Calculated properties

NaTi6Mn2O13 (R-3) by r2SCAN => net moment 0.6 μB per atom
BiNbZr2H6 (Amm2), at 1.5 GPa by rVV10 => volume 12 Å³ per atom
InGa6AlN8 (Cm), -3% uniaxial strain along [100] by GFN1-xTB (tight binding) => energy relative to the unstrained cell 5.627 meV/atom, uniaxial stress, positive in tension -4.460 GPa
ZnRh2O4 (Fd-3m), +2% biaxial strain in the (001) plane, other dimensions held by CHGNet 0.3.0 (machine-learned potential) => energy relative to the unstrained cell 8.515 meV/atom, mean in-plane stress, positive in tension 5.563 GPa
zinc tin diarsenide (ZnSnAs2) (R3m) by PBE => density of states within about 0.2 eV of the Fermi level 0.075 states/eV per atom, energy relative to the P3m1 structure -13.79 meV/atom
indium sesquioxide (In2O3) (Pnma) by LDA => energy relative to the Pbcn structure 171.7 meV/atom
MgLaAlO4 (I4mm) by PBE (remark: doubtful) => hole mass (harmonic mean over directions) 1.892 m_e
copper(I) gallium oxide (CuGaO2) (Cmmm), started as Cmmm (form 1) by PBE+D4 (remark: doubtful: it includes the strain energy of another functional's geometry) => energy of formation -1.1 eV per atom
Tl3Cr2SbO6 (C2/m) by r2SCAN => net moment 0.0 μB per atom
Ba2BiNbO6 (Pmm2) by PBEsol (remark: doubtful) => hole mass (harmonic mean over directions) 0.994 m_e
ordered Ta0.5Nb0.5Ru (P4/mmm), +2.25% biaxial strain in the (001) plane by PBEsol => strain normal to the (001) plane -2.545 %
Zr2PtCu (P4/mmm) by EAM (force field) => bulk modulus 131 GPa
KNbO2S (P4mm), +1.5% biaxial strain in the (001) plane by HSE06@PBE => calculated band gap 3.2 eV
barium silicide (BaSi2) (P6/mmm) by PBE => density 4.182 g/cm³, mean distance to the nearest neighbour 2.777 Å, lattice constant a 4.184 Å, lattice constant c 5.068 Å, shortest distance from Ba to another atom 3.501 Å [experiment: a = 4.39, c = 4.83 Å (diffraction); BaSi2 (orthorhombic BaSi2 type, Pnma): density = 3.68 g/cm³]
NbAl (Cmmm) by LDA => density of states within about 0.2 eV of the Fermi level 0.483 states/eV per atom, mean Fermi velocity 5.124 10⁵ m/s
B82 Ni2In by LDA => density of states within about 0.2 eV of the Fermi level 0.670 states/eV per atom
monostrontium ruthenate (SrRuO3) (Imma) by PBE => density of states within about 0.4 eV of the Fermi level 0.471 states/eV per atom, spin polarisation near the Fermi level -35.83 %, largest spin moment on one atom 1.068 μB [experiment: SrRuO3 (Pnma): ordered moment = 1.4 μB (for Ru, neutron powder diffraction)]
YSc2N3 (I4/mmm) by AM05 => volume 12 Å³ per atom
LaY5Al2O12 (Cm), +2.25% shear strain between [001] and [010] by PET-MAD-S 1.6 (machine-learned potential) => energy relative to the unstrained cell 1.197 meV/atom, shear stress 1.267 GPa
PbSi5C6 (Cm) by PBEsol => volume 11 Å³ per atom
ordered ZrGe0.5Si0.5O4 (I-4) by PBEsol (remark: doubtful) => hole mass (harmonic mean over directions) 1.489 m_e
dicopper oxide (Cu2O) (Cmcm) by r2SCAN => calculated smallest direct gap 1.209 eV [experiment: Cu2O (cuprite, Pn-3m): band gap = 2.1 eV]
geikielite (magnesium metatitanate) by rigid-ion Morse (force field) => lowest optical phonon at the zone centre (negative if imaginary) 214.9 cm⁻¹
SiGe2N4 (P21/m), +3% biaxial strain in the (010) plane, other dimensions held by HSE06@PBE => calculated band gap 3.6 eV
ScBi2FeO6 (R3), -2.4% biaxial strain in the (0001) plane by PBEsol => strain normal to the (0001) plane 2.377 %
Sr2TiPbO6 (P4/mmm) by PBEsol => volume 13 Å³ per atom
RuNbO4 (Cmmm), +3.6% uniaxial strain along [100] by r2SCAN (remark: doubtful: the average over energy may be far from the value at the Fermi level itself, and can even change the other way) => density of states within about 0.2 eV of the Fermi level 0.776 states/eV per atom
ordered Na0.5Li0.5MgF3 (Amm2) by PBEsol => mean electron mass 0.57 electron masses
TiNb4VN6 (Pmm2), at 8 GPa by PET-OMAD-S (machine-learned potential) => volume 10 Å³ per atom
L10 iron platinum (P4/mmm), +0.8% biaxial strain in the (001) plane by r2SCAN => volume 14 Å³ per atom [experiment: unstrained FePt (P4/mmm): volume = 13.80 Å³/atom (diffraction)]
BiSb3Te6, isolated sheet by HSE06@PBE => electron affinity 4.2 eV
aluminium tantalate (AlTaO4) (C2/m) by PBE => calculated band gap 4.1 eV